DFT results

At the PBEsol level, a (110)-oriented surface of GeSiO<sub>4</sub> (C222<sub>1</sub>, no. 20) (film 5.0 angstroms in thickness) shows a surface energy per unit area of 0.61 J/m^2. According to PET-OMAD-S (machine-learned potential), SnSi4C3Ge2 (P3m1) has an E<sub>form</sub> of 0.34 eV/atom. At the SevenNet-0 (machine-learned potential) level, the (010) surface of WZrSi2 (Pmc21) (10.0 Å film) shows a surface energy per unit area of 2.14 J/m^2. At the PBEsol level, a sheet of WMoSe<sub>2</sub>Te<sub>2</sub> (Pmn2<sub>1</sub>, no. 31) (2-layer) (remark: doubtful) shows a workfunction of 4.47 eV. According to PBEsol, BaTeO<sub>4</sub> (I4<sub>1</sub>/a, no. 88) has an average volume per atom of 16.6 Å³ per atom. Experiment gives BaTeO4 (P21/c) a volume of 16.71 Å³/atom (295 K, diffraction). According to r2SCAN, substitutional Ta on the Zr site (Ta<sub>Zr</sub>) (site 1 of 2) in HfZr<sub>3</sub>O<sub>8</sub> (I-42m, no. 121) (1 of 12 replaced) has a total magnetic moment per cell of 1 μ_B. According to PBEsol, SrLa (P-6m2, no. 187) has an average volume per atom of 41.4 Å³ per atom. According to LDA, a neutral Si vacancy (next to 4 Ge) in Ge7Si5 (P1) (36-atom cell) has a calculated highest occupied to lowest unoccupied eigenvalue gap of 0.000 eV. According to PBE+D3(BJ), a neutral vacant Ga site (Va<sub>Ga</sub>) (site 1 of 8) in Ga<sub>8</sub>TeSe<sub>7</sub> (P3m1, no. 156) (48-atom supercell, referenced to the pure elements) has an energy of formation of 2.56 eV. According to LDA, a neutral O interstitial (O<sub>i</sub>) in KInS<sub>2</sub> (R-3m, no. 166) (28-atom supercell, referenced to the pure elements) (remark: doubtful: it includes the strain energy of another functional's geometry) has an energy of formation of -1.60 eV. At the PBE level, neutral antisite Co on the Mo sublattice (Co<sub>Mo</sub>) in HfMoCo<sub>4</sub> (F-43m, no. 216) (24 atoms per supercell) shows a density of states within about 0.4 eV of the Fermi energy of 1.524 states/eV per atom, a spin polarisation of the electronic states near the Fermi level of -19.32 %, a total magnetic moment per cell of 12.76 μ_B and a highest spin moment of any atom of 1.534 μ_B. According to PBE+D3(BJ), substitutional Al on the Ga site (Al<sub>Ga</sub>) in zinc-blende GaAs (F-43m, no. 216) (1 of 16 replaced) has a calculated widest gap in the density of states around E<sub>F</sub> of 0.614 eV and a calculated highest occupied to lowest unoccupied eigenvalue gap of 0.614 eV. When undoped GaAs (zincblende, F-43m) is measured, the band gap is 1.43 eV. According to r2SCAN, Sn substituting for Sb in Sb2Se2Te (R-3m) (under +3% of biaxial strain in the (0001) plane (on the ordered crystal's own axes), 1 in 14) (remark: doubtful: it includes the strain energy of another functional's geometry) has a substitution energy E<sub>sub</sub> of -0.12 eV. At the PBE level, PbAs<sub>2</sub>O<sub>6</sub> (P-31m, no. 162) shows a mass density of 6.309 g/cc, an average distance from each atom to its closest neighbor of 1.952 Å, a lattice parameter a of 4.976 Å, a c-axis lattice parameter of 5.561 Å and an average distance from As to its 6 nearest neighbors of 1.873 Å. In the lab, PbAs2O6 (P-31m) shows a density of 6.42 g/cm³ (288 K) and a = 4.87, c = 5.49 Å (PbSb2O6 type). At the PBEsol level, a (110)-oriented surface of tetragonal WSi<sub>2</sub> (I4/mmm, no. 139) (film 11.4 angstroms in thickness) shows a surface energy per unit area of 2.55 J/m^2. At the SevenNet-l3i5 (machine-learned potential) level, LuAlB4 (Cmmm) shows an average volume per atom of 9.9 Å³ per atom. Experimentally, it has a volume of 9.88 Å³/atom (298 K, diffraction). At the PBE+D3(BJ) level, the (11-20) surface of CdZn4S4Te (R3m) (8.0 Å film) shows an ionization potential (IP) of 5.56 eV. According to r2SCAN, MgZnO2 (Cm) has a lattice parameter a of 11.71 Å, a cell parameter along the b axis of 3.264 Å, a c-axis lattice parameter of 5.616 Å, a mass density of 4.275 g/cc, an average distance from each atom to its closest neighbor of 1.965 Å and a conventional unit cell angle β of 118.3 deg. According to r2SCAN+D3(BJ), chalcopyrite CuGaS<sub>2</sub> (remark: doubtful: it includes the strain energy of another functional's geometry) has an E<sub>form</sub> of -0.76 eV/atom. At the PBE level, V substituting for Ti in cubic SrTiO3 (Pm-3m) (1 in 8) (remark: doubtful) shows a total magnetic moment per cell of 0.333 μ_B and a highest spin moment of any atom of 0.288 μ_B. According to PBEsol, substitutional C on the N site (C<sub>N</sub>) (site 1 of 2) in β-Si<sub>3</sub>N<sub>4</sub> (1 of 24 replaced) has a total magnetic moment per cell of 1 μ_B and a highest spin moment of any atom of 0.348 μ_B. According to r2SCAN+rVV10, a (11-20)-oriented surface of PtNiSi (P3m1, no. 156) (film 3.9 angstroms in thickness) (remark: doubtful: it includes the strain energy of another functional's geometry) has a surface energy per unit area of 2.08 J/m^2. At the PBE level, Ga substituting for In (site 2 of 4) in In7As4Sb3 (P1) (1 in 14) shows a calculated highest occupied to lowest unoccupied eigenvalue gap of 0.021 eV. According to MACE-MPA-0 (machine-learned potential), ZrWSi (P-62m, no. 189) has an average volume per atom of 16.7 Å³ per atom.